InN (space group F-43m, No. 216), uniaxial strain ∥ [111]: -1.2% by PBEsol on HSE06 bands + SOC => electron mobility (directional average, 300 K) 11200 cm² V⁻¹ s⁻¹, longitudinal electron mobility (parallel to stress, 300 K) 11500 cm² V⁻¹ s⁻¹, μn (⊥ stress, avg., 300 K) 11050 cm² V⁻¹ s⁻¹; vs observed: unstrained InN (zincblende, F-43m): electron mobility 220 cm²/(V s) (300 K)
Mg3NSb (space group Pm-3m) by PBEsol on HSE06 bands + SOC => electron mobility (directional average, 300 K) 425.6 cm² V⁻¹ s⁻¹, electron mobility (strain-plane average, 300 K) 425.6 cm² V⁻¹ s⁻¹, μe,⊥(300 K) along the strain-plane normal 425.6 cm² V⁻¹ s⁻¹, isotropically averaged hole mobility (T = 300 K) 226.6 cm² V⁻¹ s⁻¹, in-plane averaged hole mobility μh (strained plane, T = 300 K) 226.6 cm² V⁻¹ s⁻¹, p-type carrier mobility at room temperature, perpendicular to the plane of applied strain 226.6 cm² V⁻¹ s⁻¹
SnSi5 (space group P3m1, No. 156), ε_biax = +3% in the (0001) plane by PBEsol on HSE06 bands + SOC => electron mobility (directional average, 300 K) 1209 cm² V⁻¹ s⁻¹, electron mobility (strain-plane average, 300 K) 1794 cm² V⁻¹ s⁻¹, μe,⊥(300 K) along the strain-plane normal 37.64 cm² V⁻¹ s⁻¹, isotropically averaged hole mobility (T = 300 K) 1992 cm² V⁻¹ s⁻¹, in-plane averaged hole mobility μh (strained plane, T = 300 K) 2741 cm² V⁻¹ s⁻¹, p-type carrier mobility at room temperature, perpendicular to the plane of applied strain 492.7 cm² V⁻¹ s⁻¹
AsNO (space group I212121, No. 24) by PBEsol on HSE06 bands + SOC => electron mobility (directional average, 300 K) 109.0 cm² V⁻¹ s⁻¹
Zn2SeTe (space group R3m, No. 160), ε_biax = +1% in the (0001) plane by PBEsol on HSE06 bands + SOC => electron mobility (directional average, 300 K) 708.5 cm² V⁻¹ s⁻¹, electron mobility (strain-plane average, 300 K) 691.9 cm² V⁻¹ s⁻¹, μe,⊥(300 K) along the strain-plane normal 741.6 cm² V⁻¹ s⁻¹, isotropically averaged hole mobility (T = 300 K) 153.2 cm² V⁻¹ s⁻¹, in-plane averaged hole mobility μh (strained plane, T = 300 K) 207.5 cm² V⁻¹ s⁻¹, p-type carrier mobility at room temperature, perpendicular to the plane of applied strain 44.72 cm² V⁻¹ s⁻¹
B2PAs (space group P-4m2, No. 115), uniaxial strain ∥ [100]: -3.6% by PBEsol on HSE06 bands + SOC (remark: doubtful) => electron mobility (directional average, 300 K) 848.1 cm² V⁻¹ s⁻¹, longitudinal electron mobility (parallel to stress, 300 K) 571.7 cm² V⁻¹ s⁻¹, μn (⊥ stress, avg., 300 K) 986.4 cm² V⁻¹ s⁻¹, isotropically averaged hole mobility (T = 300 K) 3141 cm² V⁻¹ s⁻¹, μp (∥ stress, 300 K) 5691 cm² V⁻¹ s⁻¹, mean hole mobility transverse to the applied stress at room temperature 1867 cm² V⁻¹ s⁻¹
InAl3P4 (space group P-43m, No. 215) by PBEsol on HSE06 bands + SOC => electron mobility (directional average, 300 K) 247.5 cm² V⁻¹ s⁻¹, isotropically averaged hole mobility (T = 300 K) 83.15 cm² V⁻¹ s⁻¹
4H-SnS2, uniaxial strain ∥ [11-20]: -1.2% by PBEsol on HSE06 bands + SOC => electron mobility (directional average, 300 K) 100.6 cm² V⁻¹ s⁻¹, longitudinal electron mobility (parallel to stress, 300 K) 89.24 cm² V⁻¹ s⁻¹, μn (⊥ stress, avg., 300 K) 106.2 cm² V⁻¹ s⁻¹, isotropically averaged hole mobility (T = 300 K) 15.49 cm² V⁻¹ s⁻¹, μp (∥ stress, 300 K) 29.62 cm² V⁻¹ s⁻¹, mean hole mobility transverse to the applied stress at room temperature 8.422 cm² V⁻¹ s⁻¹; vs observed: unstrained SnS2 (P-3m1): electron mobility 50 cm²/(V s) (single crystal)
KSbTe2 (space group R-3m, No. 166) by PBEsol on HSE06 bands + SOC => electron mobility (directional average, 300 K) 207.6 cm² V⁻¹ s⁻¹, μn (⊥ c, T = 300 K) 284.2 cm² V⁻¹ s⁻¹, electron mobility μe in the c direction at room temperature 54.27 cm² V⁻¹ s⁻¹
Ca2SeTe (space group R-3m, No. 166) by PBEsol on HSE06 bands + SOC => electron mobility (directional average, 300 K) 76.15 cm² V⁻¹ s⁻¹, μn (⊥ c, T = 300 K) 76.67 cm² V⁻¹ s⁻¹, electron mobility μe in the c direction at room temperature 75.12 cm² V⁻¹ s⁻¹, isotropically averaged hole mobility (T = 300 K) 62.79 cm² V⁻¹ s⁻¹, mobility of holes parallel to the basal plane at room temperature 76.77 cm² V⁻¹ s⁻¹, c-axis hole mobility at room temperature 34.84 cm² V⁻¹ s⁻¹
ZnSiN2 (space group R3m, No. 160), ε_biax = -0.5% in the (10-10) plane by PBEsol on HSE06 bands + SOC => electron mobility (directional average, 300 K) 699.5 cm² V⁻¹ s⁻¹, electron mobility (strain-plane average, 300 K) 629.8 cm² V⁻¹ s⁻¹, μe,⊥(300 K) along the strain-plane normal 838.9 cm² V⁻¹ s⁻¹, isotropically averaged hole mobility (T = 300 K) 61.92 cm² V⁻¹ s⁻¹, in-plane averaged hole mobility μh (strained plane, T = 300 K) 64.53 cm² V⁻¹ s⁻¹, p-type carrier mobility at room temperature, perpendicular to the plane of applied strain 56.69 cm² V⁻¹ s⁻¹
NaScSeTe (space group R3m) by PBEsol on HSE06 bands + SOC => electron mobility (directional average, 300 K) 32.95 cm² V⁻¹ s⁻¹, μn (⊥ c, T = 300 K) 37.96 cm² V⁻¹ s⁻¹, electron mobility μe in the c direction at room temperature 22.94 cm² V⁻¹ s⁻¹, isotropically averaged hole mobility (T = 300 K) 72.53 cm² V⁻¹ s⁻¹, mobility of holes parallel to the basal plane at room temperature 102.8 cm² V⁻¹ s⁻¹, c-axis hole mobility at room temperature 11.93 cm² V⁻¹ s⁻¹
B2PSb (space group R3m), +3% biaxial strain in the (11-20) plane by PBEsol on HSE06 bands + SOC => electron mobility (directional average, 300 K) 645.5 cm² V⁻¹ s⁻¹, electron mobility (strain-plane average, 300 K) 711.0 cm² V⁻¹ s⁻¹, μe,⊥(300 K) along the strain-plane normal 514.5 cm² V⁻¹ s⁻¹
AlBP2 (space group P3m1), -1% uniaxial strain along [11-20] by PBEsol on HSE06 bands + SOC => electron mobility (directional average, 300 K) 774.1 cm² V⁻¹ s⁻¹, longitudinal electron mobility (parallel to stress, 300 K) 561.6 cm² V⁻¹ s⁻¹, isotropically averaged hole mobility (T = 300 K) 425.7 cm² V⁻¹ s⁻¹, μp (∥ stress, 300 K) 822.0 cm² V⁻¹ s⁻¹, mean hole mobility transverse to the applied stress at room temperature 227.6 cm² V⁻¹ s⁻¹
YScGaN3 (space group P3m1, No. 156), uniaxial strain ∥ [1-100]: +1% by PBEsol on HSE06 bands + SOC => electron mobility (directional average, 300 K) 236.4 cm² V⁻¹ s⁻¹, longitudinal electron mobility (parallel to stress, 300 K) 209.4 cm² V⁻¹ s⁻¹, μn (⊥ stress, avg., 300 K) 249.9 cm² V⁻¹ s⁻¹, isotropically averaged hole mobility (T = 300 K) 111.9 cm² V⁻¹ s⁻¹, μp (∥ stress, 300 K) 49.67 cm² V⁻¹ s⁻¹, mean hole mobility transverse to the applied stress at room temperature 143.0 cm² V⁻¹ s⁻¹
B4 MgSe by PBEsol on HSE06 bands + SOC => electron mobility (directional average, 300 K) 295.5 cm² V⁻¹ s⁻¹, μn (⊥ c, T = 300 K) 305.4 cm² V⁻¹ s⁻¹, electron mobility μe in the c direction at room temperature 275.9 cm² V⁻¹ s⁻¹, longitudinal electron mobility (parallel to stress, 300 K) 305.4 cm² V⁻¹ s⁻¹, μn (⊥ stress, avg., 300 K) 290.6 cm² V⁻¹ s⁻¹, isotropically averaged hole mobility (T = 300 K) 17.72 cm² V⁻¹ s⁻¹
MgGeN2 (space group I-42d) by PBEsol on HSE06 bands + SOC => electron mobility (directional average, 300 K) 781.3 cm² V⁻¹ s⁻¹, μn (⊥ c, T = 300 K) 782.0 cm² V⁻¹ s⁻¹, electron mobility μe in the c direction at room temperature 779.9 cm² V⁻¹ s⁻¹, electron mobility (strain-plane average, 300 K) 781.0 cm² V⁻¹ s⁻¹, μe,⊥(300 K) along the strain-plane normal 782.0 cm² V⁻¹ s⁻¹, isotropically averaged hole mobility (T = 300 K) 55.70 cm² V⁻¹ s⁻¹
BeZnS2 (space group R3m), -0.8% biaxial strain in the (0001) plane by PBEsol on HSE06 bands + SOC => electron mobility (directional average, 300 K) 169.7 cm² V⁻¹ s⁻¹, electron mobility (strain-plane average, 300 K) 154.6 cm² V⁻¹ s⁻¹, μe,⊥(300 K) along the strain-plane normal 199.9 cm² V⁻¹ s⁻¹, isotropically averaged hole mobility (T = 300 K) 69.36 cm² V⁻¹ s⁻¹, in-plane averaged hole mobility μh (strained plane, T = 300 K) 87.78 cm² V⁻¹ s⁻¹, p-type carrier mobility at room temperature, perpendicular to the plane of applied strain 32.51 cm² V⁻¹ s⁻¹
CsLiCdSe2 (space group I-4m2) by PBEsol on HSE06 bands + SOC => electron mobility (directional average, 300 K) 125.0 cm² V⁻¹ s⁻¹, μn (⊥ c, T = 300 K) 130.2 cm² V⁻¹ s⁻¹, electron mobility μe in the c direction at room temperature 114.7 cm² V⁻¹ s⁻¹
GaN, uniaxial strain ∥ [1-100]: -1.2% by PBEsol on HSE06 bands + SOC => electron mobility (directional average, 300 K) 1765 cm² V⁻¹ s⁻¹, longitudinal electron mobility (parallel to stress, 300 K) 1766 cm² V⁻¹ s⁻¹, μn (⊥ stress, avg., 300 K) 1765 cm² V⁻¹ s⁻¹, isotropically averaged hole mobility (T = 300 K) 107.0 cm² V⁻¹ s⁻¹, μp (∥ stress, 300 K) 206.7 cm² V⁻¹ s⁻¹, mean hole mobility transverse to the applied stress at room temperature 57.05 cm² V⁻¹ s⁻¹; vs observed: unstrained GaN (wurtzite, P63mc): electron mobility 1250 cm²/(V s) (bulk), hole mobility 30 cm²/(V s) (highest value)
GaAlN2 (space group P3m1, No. 156), ε_biax = +1.2% in the (10-10) plane by PBEsol on HSE06 bands + SOC => electron mobility (directional average, 300 K) 1225 cm² V⁻¹ s⁻¹, electron mobility (strain-plane average, 300 K) 1219 cm² V⁻¹ s⁻¹, μe,⊥(300 K) along the strain-plane normal 1237 cm² V⁻¹ s⁻¹, isotropically averaged hole mobility (T = 300 K) 80.80 cm² V⁻¹ s⁻¹, in-plane averaged hole mobility μh (strained plane, T = 300 K) 36.03 cm² V⁻¹ s⁻¹, p-type carrier mobility at room temperature, perpendicular to the plane of applied strain 170.3 cm² V⁻¹ s⁻¹; vs observed: Al0.5Ga0.5N (alloy, P63mc): electron mobility 33.6 cm²/(V s) (film, doped, 1.4e+18 carriers per cm³, 295 K, Hall mobility, van der Pauw Hall effect); Al0.5Ga0.5N (alloy, wurtzite, P63mc): hole mobility 2.7 cm²/(V s) (film, 2.2e+17 carriers per cm³, p-type, Mg-doped, on AlN/sapphire template)
Sc2GaAlN4 (space group P2/m, No. 10), uniaxial strain ∥ [100]: +1% by PBEsol on HSE06 bands + SOC => electron mobility (directional average, 300 K) 303.3 cm² V⁻¹ s⁻¹, longitudinal electron mobility (parallel to stress, 300 K) 314.7 cm² V⁻¹ s⁻¹, μn (⊥ stress, avg., 300 K) 297.7 cm² V⁻¹ s⁻¹, isotropically averaged hole mobility (T = 300 K) 157.5 cm² V⁻¹ s⁻¹, μp (∥ stress, 300 K) 319.2 cm² V⁻¹ s⁻¹, mean hole mobility transverse to the applied stress at room temperature 76.67 cm² V⁻¹ s⁻¹
AlBN2 (space group Pm, No. 6), ε_biax = -0.75% in the (100) plane by PBEsol on HSE06 bands + SOC => electron mobility (directional average, 300 K) 152.1 cm² V⁻¹ s⁻¹, electron mobility (strain-plane average, 300 K) 181.0 cm² V⁻¹ s⁻¹
BaSrTe2 (space group R-3m, No. 166) by PBEsol on HSE06 bands + SOC => electron mobility (directional average, 300 K) 56.34 cm² V⁻¹ s⁻¹, μn (⊥ c, T = 300 K) 56.11 cm² V⁻¹ s⁻¹, electron mobility μe in the c direction at room temperature 56.80 cm² V⁻¹ s⁻¹, isotropically averaged hole mobility (T = 300 K) 40.04 cm² V⁻¹ s⁻¹, mobility of holes parallel to the basal plane at room temperature 39.10 cm² V⁻¹ s⁻¹, c-axis hole mobility at room temperature 41.93 cm² V⁻¹ s⁻¹